NiSn2 (Fm-3m) / PBEsol+DMFT / largest paramagnetic-state d-shell local moment at long times 0.042 Bohr magnetons / max. instantaneous d moment 0.957 Bohr magnetons / quasiparticle mass enhancement 1.135
monoclinic ordered GaP₀.₃₇₅As₀.₅Sb₀.₁₂₅ (Pm), neutral phosphorus-on-arsenic antisite (site 3 of 4), 32-atom supercell, elemental reference states / r²SCAN / energy of formation -0.09 eV
tetragonal Co₄FeGa₃ (P4/mmm), copper replacing iron, 1 in every 4 substituted / r²SCAN (remark: doubtful) / lattice parameter a 2.886 Å / cell parameter along the c axis 11.13 Å / avg. dopant–NN distance (8 neighbors) 2.472 Å / relative change in volume per atom 0.155 %
tetragonal Ba₁₀Bi₄O₃ (I4/mmm), indium replacing bismuth (9-fold site), 1 in every 8 substituted / optB88-vdW / DOS within ~0.4 eV of E_F 0.388 states/eV per atom
hexagonal Co₂IrNi (P6̄m2) / GGA-PBEsol / atomic volume 11.7 A^3/atom
Ruddlesden-Popper Ba2ZrO4 (I4/mmm), Co substituting for Zr, 1 in 5 / GGA-PBEsol (remark: doubtful) / energy of substitution 7.98 eV
MgYPd4Sn2 (R-3m), (11-20) surface, 4.6 Å film / HSE / theoretical E_gap 0.00 eV
rhombohedral ClCsO₃ (R3m) / r²SCAN / lattice parameter a 6.415 Å / cell parameter along the c axis 8.177 Å [experimental value: a = 6.424, c = 8.254 Å (298 K, X-ray diffraction)]
monoclinic AsBiNa₂Rb₄ (C2/m) / r²SCAN / atomic volume 39.7 A^3/atom
gallium nitride, film with its surfaces parallel to the (110) planes, ~8 Å thick, outermost Ga replaced by Al / PBEsol+SOC / theoretical E_gap 0.00 eV
triclinic ordered Cu₂HgSiTe₂.₅S₁.₅ (P1) / PET-MAD-S 1.6+D3(BJ) (machine-learned potential) / E_form -0.25 eV/atom
tetragonal CaLa₂Pt₂ (P4/mbm), neutral platinum interstitial, 30-atom supercell, elemental reference states / OFR2 (remark: doubtful: it includes the strain energy of another functional's geometry) / energy of formation -0.50 eV
monoclinic BaCuScTe₃ (P2₁/m) / mBEEF / orientationally averaged effective hole mass (harmonic average) 0.498 m0
CaCu₂Mg₂, film with its surfaces parallel to the (010) planes, thickness t ≈ 9 Å (ordered-cell indices), In substitution at the outermost Mg sites / DFT-LDA (remark: doubtful) / DOS within ~0.2 eV of E_F 0.745 states/eV per atom
orthorhombic iron(II) fluoride (Pbcn), (010)-oriented surface, slab thickness = 11.5 Å / HSE (remark: not the ground state; doubtful) / CBM depth below vacuum 2.77 eV
AgCuAl (P21/m), (010) surface, 8.8 Å film / vdW-DF-C09 / surface energy per unit area 1.41 J/m2
tetragonal AlPt₅Sn (P4/mmm) / r²SCAN+SOC / DOS within ~0.4 eV of E_F 0.472 states/eV per atom
Nb₄PtTa₅, film with its surfaces parallel to the (110) planes, ≈9-Å-thick layer, film plane {110} in the underlying cubic frame, outermost Nb exchanged for Hf / HSE / work function Φ 4.59 eV
B11 TiAg (P4/nmm), Sc substituting for Ti, 1 in 16 / GGA-PBEsol / energy of substitution 0.14 eV
SrNi4Cu8 (I4/mmm) / r²SCAN / lattice parameter a 8.430 Å / cell parameter along the c axis 4.719 Å
La2YNi2B2N3 (I4/mmm) / GGA-PBEsol / stiffness matrix element C33 237.4 GPa / stiffness matrix element C44 91.28 GPa / Poisson's ratio (Voigt–Reuss–Hill average) 0.300 / polycrystalline longitudinal sound velocity 6.229 km s⁻¹ / aggregate shear-wave velocity V_S 3.330 km s⁻¹ / Debye temperature (elastic) 470.7 K
trigonal F₆NiSn₂ (P3̄), (101̄0)-oriented surface, slab thickness = 15.2 Å / HSE / nearest-neighbor distance averaged over all atoms 2.040 Å / slab thickness d between the centres of the outermost atoms 13.43 Å / minimum interatomic distance 1.924 Å
hexagonal InNi₃ (P6₃/mmc), (101̄0)-oriented surface, slab thickness = 13.7 Å / HSE / DOS within ~0.2 eV of E_F 0.288 states/eV per atom / spin polarisation near the Fermi level -7.82 % / largest on-site spin moment 0.967 Bohr magnetons
tetragonal Ni₈Sb (I4/mmm), (001)-oriented surface, slab thickness = 5.4 Å / HSE (remark: doubtful: the cells may be in different spin or electronic states, so their differences needn't come from the stated change) / magnetic moment per atom 0.79 μ_B/atom
tetragonal Al₈Mn₄Sc (I4/mmm) / r²SCAN / DOS within ~0.4 eV of E_F 0.567 states/eV per atom
tetragonal Al₂CuMo (P4/mmm), neutral molybdenum-on-copper antisite, supercell of 32 atoms / HISS (remark: doubtful) / net spin magnetization integrated over the cell 5.727 Bohr magnetons
tetragonal CdSn₂Te₃ (I4/mmm) / r²SCAN / DOS within ~0.4 eV of E_F 0.183 states/eV per atom
tetragonal Al₂CSc₄SiZr₂ (I4/mmm) / GGA-PBEsol / compression modulus 93 GPa
rhombohedral Mg₂Pb₅S₄Se₃ (R3m), neutral sulfur-on-selenium antisite (site 2 of 3), supercell of 42 atoms / HSE / mean outward NN displacement Δr around the defect -0.081 Å / maximum host-atom displacement 0.135 Å
hexagonal ordered Hf₀.₅Ti₀.₅As₀.₅P₀.₅ (P6̄m2), sodium replacing hafnium, 1 in every 8 substituted / optB88-vdW / DOS within ~0.4 eV of E_F 0.432 states/eV per atom
orthorhombic AgAl₄Co₂Ni (Cmmm), (100)-oriented surface, slab thickness = 15.1 Å / GGA-PBEsol / surface energy per unit area 1.99 J/m2
ScGa3Al3N7 (Cm), Ge substituting for Al (site 2 of 3), 1 in 9 / GGA-PBEsol / theoretical max. energy gap near E_F 2.523 eV / theoretical energy gap between occupied and unoccupied states 0.000 eV